First-principles data

Rb₂HOCl (space group No. 11) was studied in r2SCAN, where its static dielectric constant equals 6. Within PBEsol, AlGaZnO₄ (space group No. 160) is found to have a lowest Γ-point phonon frequency excluding acoustic modes (imaginary reported as negative) of 103.6 1/cm, an average ε∞ of 4.000, a mean long-wavelength refractive index of 2.000 and a ne − no of 0.036. Y₃PdAg₂ (space group No. 123) (constrained to the Sc₃PdAg₂ lattice) was studied in PBEsol, where its average DOS within approximately ±0.2 eV of the Fermi level equals 0.759 states/eV per atom, its isotropically averaged Drude plasma energy equals 5.655 eV, its ab-plane unscreened plasma frequency equals 5.885 eV, its bare c-axis plasma frequency ωp,c equals 5.163 eV, its direction-averaged ρλ equals 8.903 10⁻¹⁶ Ω m² and its ρλ perpendicular to the c-axis equals 8.360 10⁻¹⁶ Ω m². Within WC, ZrCuSn (space group No. 187) is found to have an average DOS within approximately ±0.4 eV of the Fermi level of 0.449 states/eV per atom. Within r2SCAN-L, Cu2HfP2 (space group P-3m1) (at 8 GPa) is found to have a calculated band-gap energy of 0.0 eV. Within HSE06, Sn₂PbSi (space group No. 156) (at 3 gigapascals) is found to have a calculated band-gap energy of 0.0 eV. Pd₈Zn (space group No. 139) was studied in r2SCAN, where its calculated band-gap energy equals 0.0 eV. Within r2SCAN+SOC, In3BiPt (space group Cm) is found to have an average DOS within approximately ±0.4 eV of the Fermi level of 0.409 states/eV per atom. Li₂ZnAsS₄ (space group No. 121) was studied in rev-vdW-DF2 (remark: doubtful: the average over energy may be far from the value at the Fermi level itself, and can even change the other way), where its average DOS within approximately ±0.2 eV of the Fermi level equals 0.382 states/eV per atom. ScZr₄NbSi₄ (space group No. 83) was studied in r2SCAN, where its ρph(300 K) in the ab plane equals 48.18 μΩ-cm, its phonon contribution to the c-axis resistivity at 300 K equals 65.08 μΩ-cm, its λ equals 0.418 and its electron MFP at 300 K equals 3.771 nm. RhPdZnAl (space group No. 99) was studied in PBEsol (remark: without LO-TO splitting), where its highest Γ-point phonon frequency equals 332 1/cm. Ag₂HgGeSe₃Te (space group No. 8) (at 3 gigapascals) was studied in PET-OMAD-S+D3(BJ) (machine-learned potential), where its volume equals 23 Å³ per atom. Within r2SCAN, NaErO₂ (space group No. 141) is found to have a volume of 13 Å³ per atom. Experimentally, NaErO2 (C2/c) has a volume of 13.46 Å³/atom (diffraction). Ba₃Sr₄O₇ (space group No. 71) was studied in PBEsol, where its ΔEf equals -2.7 eV per atom. Ca₂ZnCdSi₂ (space group No. 12) was studied in r2SCAN, where its average DOS within approximately ±0.4 eV of the Fermi level equals 0.207 states/eV per atom and its highest Γ-point phonon frequency of the simulation cell equals 323.4 1/cm. MgCdZnTe₃ (space group No. 160) was studied in SevenNet-l3i5+D3(BJ) (machine-learned potential), where its lowest Γ-point phonon frequency excluding acoustic modes (imaginary reported as negative) equals 24.51 1/cm. Within mBEEF, KLaHf2O6 (space group P4/mmm) is found to have a volume of 14 Å³ per atom. Within r2SCAN, LaBS₃ (space group No. 12) is found to have a volume of 20 Å³ per atom. ZnGeN2 (space group I-42d) was studied in TPSS (remark: doubtful: it includes the strain energy of another functional's geometry), where its ΔEf equals -0.1 eV per atom. Within PET-OMat-S (machine-learned potential), NiCdGa (space group Amm2) is found to have a volume of 18 Å³ per atom. Ca₂MgTe₃ (space group No. 164) was studied in PBEsol+D3(BJ), where its volume equals 28 Å³ per atom. AlPS4 (space group I-4) (-1% biaxial strain in the (001) plane) was studied in r2SCAN, where its calculated band-gap energy equals 2.8 eV. Within TM, Mn₅Si (space group No. 155) (remark: doubtful) is found to have a volume of 11 Å³ per atom. Ga5AlP4As2 (space group P3m1) was studied in r2SCAN, where its ΔEf equals -0.3 eV per atom.